First-principles data

PBEsol (partly with r²SCAN force constants) + T-matrix and Boltzmann transport predicts that gallium-site molybdenum in alpha-Ga2O3 (R-3c, No. 167) (1E20 defects/cc, defect charge +3, free-carrier scattering off) (remark: the same calculation in r2SCAN missed its lab check on dopants that give free carriers; the defect's scattering is probably a little low; the change in the bonds probably reaches beyond the atoms calculated) has a lattice thermal conductivity at 300 K (perpendicular to c) of 12.2 W/(m K) and a lattice thermal conductivity at 300 K (along c) of 12.8 W/(m K).
r²SCAN on r²SCAN+rVV10 geometries gives a W atom (bonded to O and 4 F) of gaseous tetrafluorooxotungsten (WOF4) (isolated molecule) a Bader charge of W (ground state) of 3.16 e and a Bader charge of W (with the core hole, counting its charge) of 3.09 e.
r2SCAN predicts that Pca2₁ HfO2 with 12.5% Ti on the cation sites (coherently strained (111) film, +2% biaxial, disorder represented by one Hf28Ti4O64 quasirandom cell, single ferroelectric domain, 1-axis long, 3-axis parallel to the fluorite-referenced polarization) (remark: not checked against measurements) has a piezoelectric constant e33 of -4.04 C/m², a piezoelectric constant e31 of -6.65 C/m², a piezoelectric constant e32 of -3.79 C/m², a piezoelectric constant e15 of -0.80 C/m² and a piezoelectric constant e24 of 0.44 C/m².
ωB97M-V//ωB97X-D3(BJ) predicts that gaseous NiCl(C2H4) (name: chloro(ethylene)nickel) (remark: not checked against measurements) has an adiabatic ionization energy of 8.62 eV.
r²SCAN+rVV10 gives rearranged F-containing amorphous SiO2 after replacement of 0.7 O/nm² with 2 F each (A = 1.45 nm² per surface cell) (remark: one patch of a glass that a learned potential made) a mean Bader charge (added F bonded to 1 Si) of -0.86 e and a mean F-Si bond length (added F bonded to 1 Si) of 1.570 Å.
ωB97M-V//ωB97X-D3(BJ) predicts that gaseous SnH3(SiH3) (name: trihydrido(silyl)tin) (remark: not checked against measurements) has a vertical ionization energy of 10.13 eV and an adiabatic ionization energy of 9.13 eV.
r²SCAN+rVV10 gives BCl3 on fluorinated rutile SnO2(110) (4.7 terminal F and 4.7 bridging F per nm²) (coverage 0.78 × 10¹⁴ cm⁻², molecular state) (remark: at best metastable, as a reacted form is lower in r2SCAN+rVV10) a deformation energy of the surface of 0.01 eV, a deformation energy of the adsorbate of 0.01 eV, an interaction energy of the deformed adsorbate and surface of -0.44 eV, a nonlocal dispersion term of the adsorption energy of -0.26 eV, a zero-point energy change on adsorption of 0.01 eV and a highest harmonic wavenumber of the adsorbate of 957 cm-1.
optB88-vdW//rev-vdW-DF2 predicts that O2 on the Mo/Si-terminated (110) surface of tetragonal MoSi2 (remark: the same calculation in rev-vdW-DF2 missed its lab check; some starts fell apart, so it may be short-lived) has an adsorption energy (negative if bound) of -2.87 eV and a formation energy (against H2O(g) and H2(g)) of 1.90 eV.
optB88-vdW//PBE0-D3(BJ) gives the gas-phase reaction Al(CH3)I2 → AlI + CH3I (remark: not checked against measurements) a reaction enthalpy at 298 K of 236.6 kJ/mol.
ωB97M-V//ωB97X-D3(BJ) predicts that dissociative electron attachment to gas-phase WO2Br yielding Br⁻ and WO2 (remark: not checked against measurements; spin-contaminated) has a thermochemical threshold energy at 0 K of 0.89 eV.
RPBE gives LuTl3 (Pm-3m, No. 221) a lattice constant a of 4.839 Å. Experiment gives LuTl3 (Pm-3m) a = 4.653 Å (diffraction).
r²SCAN on r²SCAN+rVV10 geometries gives an N atom (bonded to 2 C and Sn; one of 4 alike) of gaseous tetrakis(ethylmethylamido)tin (Sn(NEtMe)4) (isolated molecule) a Bader charge of N (ground state) of -1.30 e, a Bader charge of N (with the core hole, counting its charge) of -1.19 e and a range of the initial-state N 1s shifts over the like atoms (highest less lowest) of 0.15 eV.
rev-vdW-DF2 predicts that hydrogen loss from adsorbed SiH2Br (SiH2Br* → SiHBr* + H*) on the Si/Ti-terminated C54-TiSi2(131) slab with bulk axes a < b < c (remark: this method missed its lab check; the barrier may be too low, as DFT didn't follow the whole path) has an activation barrier from the adsorbed reactant of 0.45 eV.
r2SCAN gives Ba2Pd (Pnma, No. 62) (structure optimized with r2SCAN, axes chosen so that c > a > b) a ballistic conductance per area (across the (001) plane) of 0.147 ×10¹⁵ S/m², a ballistic conductance per area (across the (100) plane) of 0.255 ×10¹⁵ S/m², a ballistic conductance per area (across the (010) plane) of 0.238 ×10¹⁵ S/m², a ballistic conductance per area (across the (110) plane) of 0.257 ×10¹⁵ S/m², a ballistic conductance per area (across the (101) plane) of 0.230 ×10¹⁵ S/m² and a ballistic conductance per area (across the (011) plane) of 0.221 ×10¹⁵ S/m².
PBE0-D3(BJ) gives gaseous ScF (remark: a ground state's spin is unsure) an energy of the triplet relative to the singlet of -3.4 kJ/mol.
RPBE//rev-vdW-DF2 gives H2 adsorbed on Si-terminated CoSi2(111) precovered with 2.0 Co(Cp) per nm² (lateral cell area: 1.49 nm²) (remark: the same calculation in rev-vdW-DF2 missed its lab check on clean surfaces; the clean surface's cell may differ in width) a change in adsorption energy from the clean surface (positive if weaker) of 0.00 eV.
r2SCAN gives H_i defect in amorphous In-Ga-Zn oxide, cation ratio In:Ga:Zn = 2:2:1 (total charge -1, r(In–H) = 1.75 Å, r(H···O) = 2.75 Å to the nearest O) (remark: a learned potential made the glass; this method's wavenumbers just missed their lab check) a highest harmonic wavenumber of H of 1660 cm-1 and a Bader charge of H of -0.38 e.
CCSD(T)//ωB97X-D3(BJ) gives the gas-phase dissociative ionization e⁻ + SnMe2(OMe) → SnMe2⁺ + OCH3 + 2 e⁻ (remark: not checked against measurements) a thermochemical threshold energy at 0 K of 10.06 eV.
LAK on r²SCAN geometries gives an O atom (bonded to 1 Ga and 2 Zn; 2.92 Å from the defect) at interstitial H (charge -1; as H on metal; nearest metals Zn at 1.7 Å, Zn at 1.7 Å, Ga at 2.8 Å, Zn at 3.4 Å and Ga at 3.5 Å) in amorphous InGaZnO4 (remark: such values missed their lab check; a learned potential made the glass; usually not the lowest form at this charge; includes a lasting rearrangement of the glass) a quadrupole coupling C_Q of ¹⁷O of 2.44 MHz.
rev-vdW-DF2 on r²SCAN+rVV10 geometries predicts that the reaction Si-CH3 + H2 → Si-H + CH4 of one molecule with one Si-CH3 bond in Si22C22O33H66 supercell representing low-k OSG (SiCOH) with one terminal methyl per Si (site-averaged over 3 representative bonds) (remark: barely checked against measurements; the glass is a bond-switching model; probably about 0.2 eV too low, to judge by coupled cluster on molecules) has a transition-state energy (relative to the free gas and the empty glass) of 3.03 eV and an activation barrier (from the molecule's lowest state beside the bond) of 3.06 eV.
PBEsol ΔSCF on r²SCAN+rVV10 geometries gives a surface Ru atom (bonded to H and 9 Ru, and to S of the adsorbate; 0.1 Å above the adsorbate-free surface's top heavy atom) beside reacted BuSH (split into C4H9S (on Ru) and H (on Ru)) on Ru(0001) (clean surface) (areal coverage of 0.99 per square nanometer) (remark: its lab check passed, but had no case like this; other products may be lower) a core-level Ru 3d5/2 binding energy (from the Fermi level, calibrated to one measured line) of 279.78 eV and a core-level Ru 3d5/2 binding-energy shift (relative to the substrate's own line) of -0.21 eV.
rev-vdW-DF2 gives the reaction HCN* → CH* + N* on Al-terminated θ-CuAl2(001) (remark: this method missed its lab check; the surface itself rearranges) an activation barrier from the adsorbed reactant of 0.98 eV.
transition-state theory on rev-vdW-DF2//r²SCAN+rVV10 predicts that the reaction [C4H9O3P]H* + Mo(NtBu)2(NMe2)2 → [C4H9O3P]Mo(NtBu)2(NMe2)* + HNMe2 (Mo(NtBu)2(NMe2)2 = bis(tert-butylimido)bis(dimethylamido)molybdenum) at a full inhibitor layer of butylphosphonic acid (bound by BuPO3H2 → PC4H10O3* + ½ H2; 5.9 per nm²), less one molecule per cell, on bare Mo(110) slab (A = 1.54 nm², P = 10 Pa) (remark: not checked against measurements; from a constrained structure, not a true saddle; the reference layer relaxed to a lower form; with estimated vibrations) has a Arrhenius activation energy of the reaction from the adsorbed state (250 °C) of 4.66 eV, a log10 of the rate constant of the reaction from the adsorbed state in s⁻¹ (250 °C) of -35.3 and a log10 of the reaction probability per collision (250 °C) of -50.8.
transition-state theory with Eckart tunneling on ωB97M-V//ωB97X-D3(BJ) predicts that the gas-phase abstraction Ir(EtCp)(cod) + CH3 → Ir(cyclo[C(CH2CH2)CHCHCHCH])(cod) + CH4 (cod: 1,5-cyclooctadiene) (remark: not checked against measurements) has a log10 of the reaction probability per collision (100 °C, high-pressure limit) of -11.0, a log10 of the reaction probability per collision (200 °C, high-pressure limit) of -9.9, a log10 of the reaction probability per collision (300 °C, high-pressure limit) of -9.0 and a log10 of the reaction probability per collision (400 °C, high-pressure limit) of -8.3.
scalar-relativistic Hartree-Fock gives an isolated pair of neutral S and Ba atoms (lowest electronic state found, spin-unrestricted) (remark: unlike r2SCAN's) a net number of unpaired spins (0.45 Å apart) of 2.
binary-encounter-Bethe (BEB) theory on Hartree-Fock orbitals with an ωB97M-V threshold predicts that gaseous InMeF(dmp) (name: (3-dimethylaminopropyl)fluoro(methyl)indium) (remark: not checked against measurements) has a peak total electron-impact ionization cross section of 22.2 Å² and an electron energy at the peak of the ionization cross section of 82 eV.
optB86b-vdW predicts that the intermediate state of parallel-stacked bilayer InSe midway between the AbbA BccB and AbbA CaaC configurations (biaxially strained by -1%, stacking written from the bottom layer up, anion sites capitalized) (remark: not checked against measurements; sensitive to the choice of valence shells) has an energy relative to AbbA BccB stacking of 18.66 meV per unit cell and an interlayer spacing between the facing atomic planes of 3.167 Å.
PBE0-D3(BJ) predicts that the gas-phase reaction Zn(acac)2 → Zn(acac) + acac (acac: acetylacetonato) (remark: not checked against measurements) has a bond dissociation enthalpy at 298 K of 405.3 kJ/mol and a reaction entropy at 298 K and 1 bar of 217 J/(mol K).
transition-state theory on optB88-vdW//r²SCAN+rVV10 gives an inhibitor layer of aniline (bound by aniline → aniline*) on amorphous HfO2 with 6.7 F per nm² (1.19 nm² cell, 0.8 molecules per nm²) (remark: r2SCAN+rVV10 missed its lab check on layers' densities and losses; one patch of a glass that a learned potential made; the slab has a lower form) a log10 of the rate constant of molecular desorption in s⁻¹ (150 °C) of 1.2, a log10 of the rate constant of molecular desorption in s⁻¹ (250 °C) of 4.3, a log10 of the rate constant of molecular desorption in s⁻¹ (350 °C) of 6.4 and a log10 of the rate constant of molecular desorption in s⁻¹ (450 °C) of 7.9.
transition-state theory on r²SCAN+rVV10 predicts that one H2 molecule in amorphous Al2SiO5 (at one cell's bottleneck, in a ring of 3 Al, 3 Si and 6 O atoms, centred 1.82 Å from the nearest atom of the undisturbed glass, closest contact H to O 2.24 Å) (remark: not checked against measurements; a learned potential made the glass; bonds of the glass change; uncertain by an order of magnitude or more; a real film may be far more permeable) has a log10 of the permeability in mol/(m s Pa) (that cell's, dilute gas, 25 °C) of -33.9, a log10 of the permeability in mol/(m s Pa) (that cell's, dilute gas, 200 °C) of -26.3, a log10 of the permeability in mol/(m s Pa) (that cell's, dilute gas, 400 °C) of -22.5 and a log10 of the permeability in mol/(m s Pa) (that cell's, dilute gas, 900 °C) of -18.5.
RPBE//rev-vdW-DF2 gives adsorbed WOCl on Si-terminated tetragonal WSi2(112) (remark: the same calculation in rev-vdW-DF2 missed its lab check on binding energies) a harmonic free energy of adsorption at 10 Pa (200 °C) of -3.49 eV, a harmonic free energy of adsorption at 10 Pa (300 °C) of -3.19 eV and a harmonic free energy of adsorption at 10 Pa (400 °C) of -2.89 eV.
HSE06 on r²SCAN geometries predicts that an O atom (bonded to 1 In, 1 Ga and 1 Zn; 2.97 Å from the defect) at an O vacancy holding one H (charge +1; as H on metal; the missing O was bonded to 1 In, 1 Ga and 2 Zn; nearest metals Zn at 1.9 Å, Zn at 1.9 Å, In at 2.3 Å, Ga at 2.9 Å and Ga at 3.6 Å) in amorphous In-Ga-Zn oxide (In:Ga:Zn = 1:1:2) (remark: such values missed their lab check; a learned potential made the glass) has a quadrupole coupling C_Q of ¹⁷O of 4.38 MHz.